Simulation summary

RhMn (space group P4/mmm)
functional: DFT (LDA)
remark: not the ground state
net spin moment: 0.45 μB per atom

cotunnite-type calcium hydride, -0.8% biaxial strain in the (010) plane
functional: PBE+D3(BJ)
remark: doubtful
hole eff. mass (directional harmonic avg.): 1.912 m_0

IrPt<sub>2</sub>NiSi<sub>4</sub> (space group Pm), at 16 GPa
functional: DFT-PBE
V/N: 13.4 A^3/atom

cubic gallium nitride
functional: DFT-PBE
bulk modulus B<sub>0</sub>: 171 GPa
experiment: GaN (P63mc): bulk modulus 200 GPa (recommended rounded value)

V<sub>2</sub>GeO (space group Cmmm)
functional: SCAN
theoretical VBM–CBM gap: 0.00 eV

TaNbC2 (space group R-3m), at 1.5 GPa
functional: DFT-PBEsol
DOS within ~0.2 eV of E<sub>F</sub>: 0.334 states/eV per atom
average band velocity magnitude at E<sub>F</sub>: 7.696 10⁵ m/s

Mn2SeTe (space group P4mm)
functional: rev-vdW-DF2
length of lattice vector a: 3.629 Å
unit-cell edge length c: 6.096 Å
volumetric mass density: 6.547 g/cm^3
mean distance to the closest neighbouring atom: 2.423 Å

LiCr<sub>3</sub>Zn<sub>2</sub>O<sub>8</sub> (space group R-3m)
functional: DFT (r2SCAN)
net spin moment: 0.50 μB per atom

Nowotny–Juza lithium zinc phosphide, on the lattice of LiZnAs
functional: MACE-MPA-0 (machine-learned potential)
remark: without LO-TO splitting
ω<sub>max</sub>(Γ): 276 1/cm
experiment: unstrained LiZnP (F-43m): highest zone-centre phonon 363 cm⁻¹ (Raman scattering)

beta-tin telluride
functional: DFT-PBEsol
bulk modulus B<sub>0</sub>: 47 GPa
experiment: bulk modulus 42 GPa (NaCl type, mean cation polyhedral modulus, equals crystal's by symmetry)

NiAs-type CrSe (space group P63/mmc), +1.8% shear strain between [1-100] and [0001]
functional: DFT-PBE
remark: not the ground state
mean distance to the closest neighbouring atom: 2.641 Å
shortest bond length from Se to its first coordination sphere: 2.638 Å
largest Se–ligand distance in the first coordination shell: 2.683 Å

FeCoPtNi (space group Pmmm)
functional: DFT-PBEsol
DOS within ~0.2 eV of E<sub>F</sub>: 0.714 states/eV per atom
average band velocity magnitude at E<sub>F</sub>: 3.587 10⁵ m/s
spin polarization near E<sub>F</sub>: -42.28 %
highest spin moment of any atom: 2.849 Bohr magnetons

silica (SiO<sub>2</sub>) (space group Fd-3m)
functional: r²SCAN+D3(BJ)
V/N: 17.1 A^3/atom
experiment: volume 15.04 Å³/atom (diffraction)

Ba2SnTiO6 (space group P4/mmm), +0.5% uniaxial strain along [100]
functional: DFT-PBEsol
energy relative to the unstrained structure: 0.211 meV per atom
uniaxial stress (+ tensile, − compressive): 1.194 GPa

body-centered cubic gold
functional: EAM (force field)
energy relative to fcc: 60.77 meV per atom

L11 NiCu (space group R-3m)
functional: DFT-PBEsol
remark: doubtful
DOS within ~0.2 eV of E<sub>F</sub>: 0.848 states/eV per atom
spin polarization near E<sub>F</sub>: -25.14 %
highest spin moment of any atom: 0.206 Bohr magnetons

W<sub>2</sub>MoVS<sub>8</sub> (space group Pmm2), +1% uniaxial strain along [001]
functional: PBE+D3(BJ)
theoretical VBM–CBM gap: 0.00 eV

rock-salt scandium nitride (space group Fm-3m)
functional: rev-vdW-DF2
V/N: 11.4 A^3/atom
experiment: volume 10.94 Å³/atom (diffraction)

H-lanthanum borate (space group P2<sub>1</sub>/m)
functional: DFT-PBE
electron effective mass: 2.37 m_0

Mn<sub>2</sub>Rh<sub>3</sub>Ni<sub>3</sub> (space group P-4m2)
functional: MACE-MPA-0 (machine-learned potential)
lowest q = 0 optical phonon frequency ν<sub>opt</sub> (minus sign if imaginary): 120.9 1/cm

MgZn<sub>2</sub>S<sub>2</sub>Se (space group P3m1), at 2 GPa
functional: DFT (LDA)
theoretical direct gap E<sub>g</sub>,dir: 1.778 eV

Ti2SiGeO8 (space group Immm)
functional: DFT-PBEsol
electron effective mass: 0.66 m_0

Pb2TiSnO6 (space group Pmm2)
functional: HSEsol
theoretical VBM–CBM gap: 3.35 eV

Li2AuSn (space group F-43m), -2.4% biaxial strain in the (111) plane
functional: SevenNet-l3i5 (machine-learned potential)
energy relative to the unstrained structure: 5.891 meV per atom
average of the two in-plane principal stresses (tension taken as positive): -2.286 GPa

Al<sub>2</sub>SeS (space group P-6m2), +1.6% biaxial strain in the (0001) plane
functional: GLLB-SC
theoretical direct gap E<sub>g</sub>,dir: 3.354 eV

MgSnO<sub>2</sub> (space group P4mm)
functional: vdW-DF-cx
theoretical VBM–CBM gap: 1.43 eV

Cd<sub>3</sub>ZnSe<sub>2</sub>Te<sub>2</sub> (space group P3m1), -4.5% uniaxial strain along [0001]
functional: Stillinger-Weber (force field)
V/N: 28.6 A^3/atom

GdCo<sub>12</sub>C<sub>6</sub> (space group R-3m)
functional: PBE+U
highest spin moment of any atom: 6.910 Bohr magnetons

antiperovskite Fe<sub>3</sub>RhN (space group Pm-3m), -1% biaxial strain in the (001) plane
functional: DFT-PBEsol
theoretical VBM–CBM gap: 0.00 eV

Ni2Cu2N (space group P4/mmm), +1.6% uniaxial strain along [110]
functional: r²SCAN+rVV10
remark: doubtful
DOS within ~0.2 eV of E<sub>F</sub>: 0.421 states/eV per atom
spin polarization near E<sub>F</sub>: -42.90 %

PbGeSi14 (space group P-42m)
functional: revPBE
remark: doubtful: so small a gap may close between the k-points
theoretical VBM–CBM gap: 0.04 eV

WReS<sub>3</sub>Te (space group P3m1)
functional: rev-vdW-DF2
V/N: 19.3 A^3/atom